B2 IrAl (Pm-3m), at 7.5 GPa
functional: PET-OMAD-S (machine-learned potential)
V/N: 13 Å³ per atom

tetragonal Ca3Hg2 (P4/mbm, No. 127)
functional: DFT-r2SCAN
DOS within ~0.2 eV of EF: 0.754 states/eV per atom

trigonal Ga2AlN3 (P3m1, No. 156), biaxially strained by +3% in the (0001) plane
functional: GW (G0W0@PBE)
calculated energy gap: 3.1 eV
measured: Ga2AlN3 (alloy, P63mc): band gap = 4.09 eV (film, photoluminescence peak)

trigonal Sn2GeSe6 (P-31m, No. 162)
functional: rev-vdW-DF2
remark: doubtful: the gap is so narrow that the bands may be crossed or inverted
calculated minimum direct energy gap: 0.446 eV

monoclinic RbMg4ScAs4 (P2/m, No. 10)
functional: DFT-PBEsol
ΔEf: -0.7 eV/atom

Pt3Al (Pm-3m), +3% uniaxial strain along [110], other dimensions held
functional: DFT-PBEsol
average nearest-neighbour interatomic distance: 2.736 Å
shortest center-to-vertex distance in the Al coordination polyhedron: 2.736 Å
largest Al–ligand distance in the first coordination shell: 2.818 Å

8H-ZnS (P63mc), +1.2% biaxial strain in the (0001) plane
functional: DFT-PBEsol
electron effective mass: 0.17 m_0
measured: unstrained ZnS (phase not stated): electron mass = 0.28 m_e (300 K)

cubic Cs2NaFeF6 (Fm-3m, No. 225)
functional: AM05
remark: doubtful
electron effective mass: 8.64 m_0

cubic Pd2SbHg (Fm-3m, No. 225)
functional: DFT (LDA)
remark: without LO-TO splitting
highest Γ-point phonon frequency: 123 cm^-1

HgIn2S4 (P-42m)
functional: DFT-PBE
remark: doubtful
ε∞ (isotropic average): 6.788
long-wavelength refractive index n∞ averaged over polarisation directions: 2.605

rhombohedral nickel orthotellurate (Ni3TeO6) (R3, No. 146), -3% (0001) biaxial strain, out-of-plane dimension fixed
functional: DFT-PBEsol
remark: doubtful: the gap is so narrow that the bands may be inverted
electron effective mass: 0.47 m_0

rhombohedral Ru2CoNiGe4 (R-3m, No. 166)
functional: WC
DOS within ~0.2 eV of EF: 0.788 states/eV per atom

rutile iron(II) fluoride (P42/mnm, No. 136), +0.5% uniaxial strain parallel to [001]
functional: r²SCAN0
calculated minimum direct energy gap: 4.858 eV
largest single-site spin moment (m_max): 3.761 μ_B
measured: unstrained FeF2 (P42/mnm): ordered moment = 4 μB (for Fe, 23 K)

Li2La2Ti3O10 (I4/mmm), -2% biaxial strain in the (110) plane
functional: DFT-PBEsol
a-axis lattice constant: 3.824 Å
length of lattice vector c: 25.72 Å
crystallographic density Dx: 5.260 g/cm^3
average nearest-neighbour interatomic distance: 1.964 Å
shortest center-to-vertex distance in the Ti coordination polyhedron: 1.762 Å
largest Ti–ligand distance in the first coordination shell: 1.951 Å
measured: unstrained Li2La2Ti3O10 (I4/mmm): a = 3.83, c = 26.56 Å (powder X-ray diffraction)

B2 TiRu, +2.4% uniaxial strain parallel to [110]
functional: DFT-r2SCAN
DOS within ~0.2 eV of EF: 0.223 states/eV per atom
average Fermi velocity: 7.333 10⁵ m/s
strain-induced change in total energy: 6.431 meV atom⁻¹
applied uniaxial stress (σ > 0 for tension): 6.324 GPa

monoclinic ordered WS1.5Se0.5 (Cm, No. 8), biaxially strained by +2% in the (100) plane
functional: PBE+D3(BJ)
a-axis lattice constant: 12.29 Å
b lattice parameter: 3.251 Å
length of lattice vector c: 5.626 Å
crystallographic density Dx: 8.110 g/cm^3
average nearest-neighbour interatomic distance: 2.440 Å
shortest center-to-vertex distance in the S coordination polyhedron: 2.415 Å

InAlN2 (Pna21), +2% uniaxial strain along [010]
functional: DFT-HSE06
calculated minimum direct energy gap: 2.709 eV
measured: Al0.5In0.5N (alloy, wurtzite, P63mc): optical gap = 2.56 eV (film, sputtered on sapphire, degenerate n-type 10^20-10^21 cm-3, Burstein-Moss shifted)

rhombohedral ordered GaP0.75Sb0.25 (R3m, No. 160)
functional: PET-OMAD-S (machine-learned potential)
remark: without LO-TO splitting
highest Γ-point phonon frequency: 360 cm^-1

SnSiO4 (R-3m), at 8 GPa
functional: rigid-ion Morse (force field)
V/N: 21 Å³ per atom

Ta3WC2N2 (Cm), -1.2% biaxial strain in the (100) plane
functional: PET-OMAD-S (machine-learned potential)
V/N: 11 Å³ per atom

rhombohedral ordered GaP0.2As0.8 (R3m, No. 160), +2% (0001) biaxial strain, out-of-plane dimension fixed
functional: r²SCAN+D3(BJ)
orientationally averaged effective hole mass (harmonic average): 0.098 m_0

rock-salt CdTe (Fm-3m)
functional: DFT (LDA)
K0: 66 GPa
measured: bulk modulus = 68.7 GPa (6-coordinate, high-pressure phase)

2H-LiNbS2
functional: HSE06@PBE
calculated energy gap: 1.1 eV

SnGeGaSb3Te8 (Pm)
functional: PBE+D3(BJ)
V/N: 29 Å³ per atom